| crystal | symmetry | system | experiment | method | remark | result |
|---|---|---|---|---|---|---|
| CoAuSi4 | R-3m | +1.6% biaxial strain in the (10-10) plane, other dimensions held | - | PET-OMAD-S (machine-learned potential) | - | elastic strain energy 6.768 meV atom⁻¹; mean in-plane normal stress in the tension-positive convention 4.442 GPa |
| SbInSe2Te | - | sheet | - | DFT (PBEsol) | without LO-TO splitting | top zone-centre optical mode 193 cm-1 |
| GST | No. 8 | uniaxial [010] strain of +1.2% | unstrained Ge2Sb2Te5 (amorphous): optical gap 0.7 eV (approximate) | DFT (PBEsol) | - | calculated electronic band gap 0.00 eV |
| BaHg2P2 | No. 139 | - | - | PET-MAD-S 1.6 (machine-learned potential) | - | single-crystal elastic constant C11 45.60 GPa; single-crystal elastic constant C12 36.67 GPa; single-crystal elastic constant C13 22.84 GPa; single-crystal elastic constant C33 42.28 GPa; single-crystal elastic constant C44 -4.20 GPa |
| lithium tetrabromogallate | No. 65 | in the unit cell of LiAlBr4 | - | DFT (r2SCAN) | - | calculated electronic band gap 1.64 eV |
| tungsten ditelluride | - | nanosheet, isotropic in-plane strain of +1.5% | - | DFT-LDA | - | valence band maximum below the vacuum level 4.86 eV |
| PbSi3C2Ge2 | No. 6 | - | - | DFT (r2SCAN) | - | ⟨dNN⟩ (Pb site, 3-fold coordination) 2.337 Å |
| Ba3HfSn2O9 | No. 123 | in the unit cell of Sr3HfSn2O9 | - | mBJ | - | calculated electronic band gap 3.71 eV |
| PtCoSi | F-43m | - | - | MACE-MPA-0 (machine-learned potential) | without LO-TO splitting | top zone-centre optical mode 329 cm-1 |
| Hf2TiN3 | No. 12 | uniaxial [001] strain of -2% | - | WC | - | calculated electronic band gap 0.00 eV |
| CaCdAsI | No. 25 | uniaxial [001] strain of +1% | - | PBE+D4 | - | elastic strain energy 0.106 meV atom⁻¹; σ_uniaxial (tensile > 0) 0.091 GPa |
| Bi4P3Cl3 | C2/m | -1.5% biaxial strain in the (001) plane | - | PBE+D3(BJ) | - | DOS near EF (about ±0.2 eV) 0.311 states/eV per atom; elastic strain energy 2.192 meV atom⁻¹; mean in-plane normal stress in the tension-positive convention -0.849 GPa |
| TiSiO4 | Pmn21 | - | - | MACE-MPA-0 (machine-learned potential) | - | compression modulus 237 GPa |
| β-TaNO | - | uniaxial [001] strain of -2.4% | unstrained TaNO (P21/c): volume 10.76 Å³/atom (diffraction) | DFT (r2SCAN) | - | V/N 10.6 Å^3/atom |
| NbSiC2 | No. 156 | - | - | DFT (PBEsol) | - | DOS near EF (about ±0.4 eV) 0.220 states/eV per atom |
| SnGeSiO6 | No. 3 | - | - | DFT (PBE) | doubtful | hole effective mass (harmonic mean over directions) 2.828 m_e |